Computed values

DFT-PBEsol predicts that CuCd [P4/mmm, no. 123] (constrained to the PdCd lattice) has a density of states within about 0.2 eV of the Fermi energy of 0.269 states/eV per atom.
DFT-PBE gives B2 ZrRu [Pm-3m, no. 221] ((001) in-plane biaxial strain of +3%, no out-of-plane cell relaxation) a density of states within about 0.2 eV of the Fermi energy of 0.330 states/eV per atom, an intraband plasma frequency ω_p (isotropic average) of 4.289 eV, a basal-plane Drude plasma energy ħω_p of 4.258 eV, a c-axis unscreened plasma energy of 4.349 eV, a bulk resistivity × MFP, directional mean of 18.85 10⁻¹⁶ Ω m² and a ρλ figure of merit for basal-plane transport of 18.76 10⁻¹⁶ Ω m².
DFT (LDA) gives TiTaCN [P4/mmm] a density of states within about 0.2 eV of the Fermi energy of 0.330 states/eV per atom and an average v_F of 8.161 10⁵ m/s.
DFT-PBE gives rock-salt HfN a density of states within about 0.2 eV of the Fermi energy of 0.312 states/eV per atom, an average v_F of 10.64 10⁵ m/s, an intraband plasma frequency ω_p (isotropic average) of 9.157 eV and a bulk resistivity × MFP, directional mean of 6.532 10⁻¹⁶ Ω m². Experiment gives HfN (Fm-3m) a plasma energy of 7.3 eV (film, 295 K, Drude-Lorentz fit to published optical spectra).
DFT-PBEsol predicts that A7 Sb (biaxially strained by +2% in the (0001) plane) (remark: doubtful) has a density of states within about 0.2 eV of the Fermi energy of 0.081 states/eV per atom, an intraband plasma frequency ω_p (isotropic average) of 2.900 eV, a basal-plane Drude plasma energy ħω_p of 3.274 eV, a c-axis unscreened plasma energy of 1.947 eV, a ρλ figure of merit for basal-plane transport of 49.51 10⁻¹⁶ Ω m² and a ρ_0λ along c of 100.9 10⁻¹⁶ Ω m².
DFT-PBEsol gives tetragonal ZrH2 (at 16 gigapascals) a density of states within about 0.2 eV of the Fermi energy of 0.151 states/eV per atom, an average v_F of 5.377 10⁵ m/s, an intraband plasma frequency ω_p (isotropic average) of 4.131 eV, a basal-plane Drude plasma energy ħω_p of 4.052 eV, a c-axis unscreened plasma energy of 4.287 eV and a bulk resistivity × MFP, directional mean of 18.49 10⁻¹⁶ Ω m².
DFT-PBEsol predicts that B1 TaC (+3.6% strain along [001], no Poisson relaxation) has a density of states within about 0.2 eV of the Fermi energy of 0.325 states/eV per atom, an average v_F of 9.331 10⁵ m/s, an intraband plasma frequency ω_p (isotropic average) of 8.075 eV, a basal-plane Drude plasma energy ħω_p of 8.152 eV, a c-axis unscreened plasma energy of 7.921 eV and a bulk resistivity × MFP, directional mean of 7.146 10⁻¹⁶ Ω m². In experiments on unstrained TaC (Fm-3m), the plasma energy is 7.9 eV (fit to optical phase data).
AM05 gives TiNbCN [P4/mmm] a density of states within about 0.2 eV of the Fermi energy of 0.376 states/eV per atom and an average v_F of 7.253 10⁵ m/s.
r2SCAN+rVV10 gives Cd2C [Fm-3m] a density of states within about 0.2 eV of the Fermi energy of 0.095 states/eV per atom.
DFT-PBEsol gives rock-salt ZrN [Fm-3m, no. 225] (at 5 gigapascals) a density of states within about 0.2 eV of the Fermi energy of 0.319 states/eV per atom, an average v_F of 10.54 10⁵ m/s, an intraband plasma frequency ω_p (isotropic average) of 9.043 eV and a bulk resistivity × MFP, directional mean of 6.500 10⁻¹⁶ Ω m². In experiments on ZrN (Fm-3m), the plasma energy is 7.66 eV (film, 295 K, Drude-Lorentz fit to published optical spectra).
DFT-PBE gives Hf2Al [I4/mcm] (on the lattice of Hf2Ni) a density of states within about 0.2 eV of the Fermi energy of 0.879 states/eV per atom.
DFT-PBEsol predicts that PbAlGeH [P3m1, no. 156] (constrained to the BaAlGeH lattice) has a density of states within about 0.2 eV of the Fermi energy of 0.147 states/eV per atom.
PW91+SOC gives cubic Laves phase SrRh2 a density of states within about 0.2 eV of the Fermi energy of 1.102 states/eV per atom.
DFT-PBE predicts that rock-salt TiB has a density of states within about 0.2 eV of the Fermi energy of 0.595 states/eV per atom and an average v_F of 5.802 10⁵ m/s.
LDA+SOC predicts that TiTaNbAl5 [P4/mmm] has a density of states within about 0.2 eV of the Fermi energy of 0.356 states/eV per atom.
DFT-PBEsol gives NbRuPtAl [P4mm, no. 99] a density of states within about 0.2 eV of the Fermi energy of 0.715 states/eV per atom, an average v_F of 3.926 10⁵ m/s, an isotropic shear modulus μ (Hill approximation) of 89.53 GPa, an E_Hill of 237.4 GPa, an elastic modulus C11 of 325.8 GPa and an elastic modulus C12 of 145.4 GPa.
AM05 gives Ag2CuAl [I-4m2, no. 119] a density of states within about 0.2 eV of the Fermi energy of 0.300 states/eV per atom and an average v_F of 10.10 10⁵ m/s.
DFT (r2SCAN) gives TiN (-3.6% axial strain in the [110] direction) a density of states within about 0.2 eV of the Fermi energy of 0.398 states/eV per atom, an average v_F of 7.311 10⁵ m/s, an intraband plasma frequency ω_p (isotropic average) of 7.958 eV, a bulk resistivity × MFP, directional mean of 5.972 10⁻¹⁶ Ω m², a ΔE vs. the undeformed cell of 19.16 meV atom⁻¹ and an axial stress under uniaxial loading (tensile positive) of -18.36 GPa. Experimentally, unstrained TiN (Fm-3m) has a plasma energy of 7 eV.
DFT-PBE predicts that Cu3Au-type Pt3In has a density of states within about 0.2 eV of the Fermi energy of 0.794 states/eV per atom and an average v_F of 3.798 10⁵ m/s.
DFT-PBEsol gives YCu [Pm-3m] (on the lattice of YAg) a density of states within about 0.2 eV of the Fermi energy of 0.637 states/eV per atom and an average v_F of 5.403 10⁵ m/s.
vdW-DF-C09 gives LaIn3 [Pm-3m, no. 221] a density of states within about 0.2 eV of the Fermi energy of 0.481 states/eV per atom.
DFT (r2SCAN) gives L10 PtZn [P4/mmm, no. 123] (at 7.5 gigapascals) a density of states within about 0.2 eV of the Fermi energy of 0.198 states/eV per atom and an average v_F of 12.10 10⁵ m/s.
DFT (r2SCAN) gives hcp Cd [P63/mmc] (at 2 GPa) a density of states within about 0.2 eV of the Fermi energy of 0.248 states/eV per atom.
DFT (r2SCAN) predicts that 4H-Ag [P63/mmc] (started as P63/mmc) has a density of states within about 0.2 eV of the Fermi energy of 0.265 states/eV per atom, an intraband plasma frequency ω_p (isotropic average) of 9.145 eV, a basal-plane Drude plasma energy ħω_p of 9.105 eV, a c-axis unscreened plasma energy of 9.226 eV, a bulk resistivity × MFP, directional mean of 8.623 10⁻¹⁶ Ω m² and a ρλ figure of merit for basal-plane transport of 8.551 10⁻¹⁶ Ω m². As measured, Ag (Fm-3m) has a plasma energy of 9 eV, a plasma energy of 9.2 eV (optical constants) and a plasma energy of 8.9 eV (Drude fit to optical data).
DFT (r2SCAN) predicts that rock-salt CdTe has a density of states within about 0.2 eV of the Fermi energy of 0.332 states/eV per atom, an average v_F of 5.359 10⁵ m/s and an energy relative to zinc blende of 173.6 meV atom⁻¹.
DFT (LDA) predicts that Ba2N [R-3m, no. 166] has a density of states within about 0.2 eV of the Fermi energy of 0.683 states/eV per atom and an average v_F of 2.781 10⁵ m/s.
DFT (LDA) gives CaCu5-type LaCu5 [P6/mmm] a density of states within about 0.2 eV of the Fermi energy of 0.653 states/eV per atom.
DFT (r2SCAN) gives α-Sn (at 2 gigapascals) a density of states within about 0.2 eV of the Fermi energy of 0.019 states/eV per atom.
PBE+SOC predicts that LaNi2Si2 [I4/mmm, no. 139] has a density of states within about 0.2 eV of the Fermi energy of 0.765 states/eV per atom.
DFT-PBEsol predicts that 211 MAX phase Nb2AlC (biaxially strained by -4.5% in the (10-10) plane) has a density of states within about 0.2 eV of the Fermi energy of 0.374 states/eV per atom, a ΔE vs. the undeformed cell of 72.02 meV atom⁻¹ and an average in-plane stress (tensile positive) of -18.63 GPa.
DFT-PBE predicts that rock-salt YAs [Fm-3m, no. 225] has a density of states within about 0.2 eV of the Fermi energy of 0.114 states/eV per atom, an intraband plasma frequency ω_p (isotropic average) of 2.483 eV and a bulk resistivity × MFP, directional mean of 57.10 10⁻¹⁶ Ω m².
DFT (r2SCAN) predicts that TaVSi [P3m1] has a density of states within about 0.2 eV of the Fermi energy of 0.504 states/eV per atom, an intraband plasma frequency ω_p (isotropic average) of 4.244 eV, a basal-plane Drude plasma energy ħω_p of 4.392 eV, a c-axis unscreened plasma energy of 3.931 eV, a bulk resistivity × MFP, directional mean of 14.76 10⁻¹⁶ Ω m² and a ρλ figure of merit for basal-plane transport of 13.61 10⁻¹⁶ Ω m².